{"compound": "NiTi₂Si", "space_group": "I4̄m2, No. 119", "method": "GGA-PBEsol", "cell volume per atom [Å3/atom]": 13.6}
{"compound": "ScInN2", "space_group": "C2/m", "system": "+1% biaxial strain in the (001) plane", "method": "GGA-PBEsol", "longest In–neighbour distance in the first coordination sphere [Å]": 2.343, "strain component in the direction normal to (001) [%]": -0.819}
{"compound": "Ti2S2SeTe", "space_group": "P3m1", "method": "PBE+D3(BJ)", "formation enthalpy [eV/atom]": -1.16}
{"compound": "NiIr₅Ta₂Ti₂", "space_group": "P4mm, No. 99", "method": "PET-OMat-S (machine-learned potential)", "cell volume per atom [Å3/atom]": 15.3}
{"compound": "MoW₂Se₆", "system": "free-standing 2D crystal", "method": "GGA-PBEsol", "ionization potential (IP) [eV]": 5.23}
{"compound": "ZnHgTe₂", "space_group": "P3m1, No. 156", "method": "B3PW91", "calculated min. direct gap [eV]": 1.000}
{"compound": "SnPbCl₄", "system": "free-standing 2D crystal, ε_xx = +4%, other strain components zero, x ∥ shortest lattice vector", "method": "SevenNet-0 (machine-learned potential)", "strain-induced change in total energy [meV atom⁻¹]": 3.551, "uniaxial membrane stress (negative in compression) [N/m]": 0.549}
{"compound": "wurtzite CdS", "system": "[112̄0]–[0001] shear strain: +6.75%", "method": "GGA-PBE", "min. optical phonon freq. at Γ (imag. as negative) [cm^-1]": 42.63}
{"compound": "YAlO3", "space_group": "R32", "system": "+2.4% uniaxial strain along [1-100]", "method": "GGA-PBEsol", "min. optical phonon freq. at Γ (imag. as negative) [cm^-1]": 119.6}
{"compound": "In₂CO", "space_group": "P6̄m2, No. 187", "method": "GGA-PBE", "cell volume per atom [Å3/atom]": 15.9}
{"compound": "ferroelectric NaNO₂", "system": "[001]–[100] shear strain: +1.5%", "method": "GGA-PBEsol", "remark": "without LO-TO splitting", "highest Γ-point phonon frequency [cm^-1]": 1343, "expt.": "unstrained NaNO2 (Imm2): highest zone-centre phonon = 1327 cm⁻¹ (powder, Raman)"}
{"compound": "LuLaGeI₂", "system": "free-standing 2D crystal", "method": "HSE03", "remark": "doubtful", "ionization potential (IP) [eV]": 4.69}